{"compound": "MgCd₃STe₃", "space_group": "R3m", "method": "PET-OMat-S (machine-learned potential)", "compression modulus [GPa]": 37}
{"compound": "Ga₂PSb", "space_group": "P1", "system": "neutral V(Ga) (site 5 of 6), 24-atom supercell, elemental reference states", "method": "r²SCAN", "remark": "doubtful", "formation enthalpy [eV]": 2.72}
{"compound": "NaInAs", "space_group": "P1̄", "method": "r²SCAN", "polycrystalline shear modulus in the Voigt-Reuss-Hill approximation [GPa]": 14.71, "Hill Young's modulus E_H [GPa]": 38.17, "Poisson's ratio (Hill)": 0.297, "longitudinal sound speed in the polycrystalline material [km/s]": 3.417, "transverse sound velocity v_t of the polycrystalline aggregate [km/s]": 1.835, "Debye temperature from elastic wave velocities [K]": 203.4}
{"compound": "Co₄CuGa₅", "space_group": "P4/mmm", "system": "(110) surface, 4.0 Å thick layer", "method": "r2SCAN+rVV10", "remark": "doubtful", "spin polarization P close to the Fermi level [%]": -50.62}
{"compound": "Al₄TiO₈", "space_group": "C2/m", "system": "Pb(Al) (4-fold site), on 1 of 12 sublattice sites", "method": "r²SCAN", "net spin magnetic moment per cell [Bohr magnetons]": 1, "largest on-site spin moment [Bohr magnetons]": 0.156}
{"compound": "Ni₄Zn", "space_group": "R3̄m", "system": "neutral V(Zn), 35-atom cell, Ni-rich growth conditions", "method": "r²SCAN", "remark": "doubtful", "formation enthalpy [eV]": 0.60}
{"compound": "La₆PSb₅", "space_group": "C2/m", "system": "Y(La) (site 2 of 2), on 1 of 18 sublattice sites", "method": "r²SCAN", "unit cell dimension a [Å]": 7.919, "unit-cell parameter b [Å]": 13.71, "lattice parameter c [Å]": 7.911, "⟨d⟩ from the doped site to its 6 NNs [Å]": 3.159, "relative change in volume per atom [%]": -0.921}
{"compound": "Ti₈Ni₂CuAg", "space_group": "I4/mmm", "method": "MACE-MPA-0 (machine-learned potential)", "average volume per atom [A^3/atom]": 15.6}
{"compound": "SbTeCl", "space_group": "P3m1", "system": "sheet, 2 layers", "method": "HISS+SOC", "remark": "doubtful", "VBM depth below vacuum [eV]": 7.37}
{"compound": "MnFeGe", "space_group": "Pmmn", "system": "(010) surface, 7.5 Å thick layer", "method": "mBEEF", "total magnetic moment per atom [Bohr magnetons per atom]": 2.11}
{"compound": "Cd₇S₂Te₅", "space_group": "R3m", "system": "neutral V(Te) (site 4 of 5), 42-atom host supercell", "method": "r²SCAN", "mean radial displacement of the defect's first coordination shell (positive outward) [Å]": -0.473, "maximum host-atom displacement [Å]": 0.945}
{"compound": "LiBa₃Ru₂O₉", "space_group": "P3̄m1", "method": "PBEsol+DMFT", "maximum long-time d-shell magnetic moment in the paramagnetic phase [Bohr magnetons]": 1.409, "largest equal-time local magnetic moment of any d shell [Bohr magnetons]": 2.107}
{"compound": "V9W", "space_group": "P21/m", "system": "(010) surface, 6.3 Å film", "method": "MACE-MPA-0 (machine-learned potential)", "surface formation energy [J/m²]": 2.53}
{"compound": "Zr₅N₂", "space_group": "P1̄", "system": "Hf(Zr) (site 2 of 3), on 1 of 20 sublattice sites", "method": "r²SCAN", "unit cell dimension a [Å]": 5.520, "unit-cell parameter b [Å]": 6.240, "lattice parameter c [Å]": 7.754, "⟨d⟩ from the doped site to its 2 NNs [Å]": 2.226, "relative change in volume per atom [%]": -0.223}
{"compound": "AgInP2Se6", "space_group": "P-31c", "method": "rVV10", "remark": "doubtful: the gap is so narrow that the bands may be inverted", "m_h* (harmonic average over directions) [m0]": 1.716}
{"compound": "YScInN3", "space_group": "P2/m", "system": "C substituting for N (next to 3 In, 1 Sc and 2 Y), 1 in 12", "method": "MACE-MPA-0 (machine-learned potential)", "ΔE_sub [eV]": 2.69}
{"compound": "Ba2SeH2", "space_group": "P-3m1", "system": "(10-11) surface, 6.9 Å film", "method": "PBEsol", "electron affinity (EA) [eV]": 1.45}
{"compound": "HoTiGe", "space_group": "P4/nmm", "method": "PBEsol", "electronic DOS in a window of about ±0.2 eV centered on the Fermi energy [states/eV per atom]": 2.125, "spin polarization P close to the Fermi level [%]": -49.87, "largest on-site spin moment [Bohr magnetons]": 3.684, "observed": "ordered moment 10 μB (for Ho, at 2 K, by neutron diffraction, on a powder)"}
{"compound": "Al3GaTeSeS2", "space_group": "Pm", "method": "TASK", "electron band mass [m0]": 0.59}
{"compound": "ScZrZn2", "space_group": "Fm-3m", "method": "r²SCAN", "unit cell dimension a [Å]": 6.648}
{"compound": "La2Si2O7", "space_group": "C2/m", "method": "HSE06", "calculated smallest valence-to-conduction band gap at the same k-point [eV]": 6.335}
{"compound": "NbMn₄P₂", "space_group": "P4₂/mnm", "system": "(100) surface, 13.4 Å thick layer", "method": "PBEsol", "remark": "doubtful", "surface formation energy [J/m²]": 2.63}
{"compound": "La4Ag3Au", "space_group": "Pm", "method": "PBEsol", "formation enthalpy [eV atom⁻¹]": -0.38}
{"compound": "Sc4Au2AgGa", "space_group": "R-3m", "method": "PBEsol", "average volume per atom [A^3/atom]": 18.9}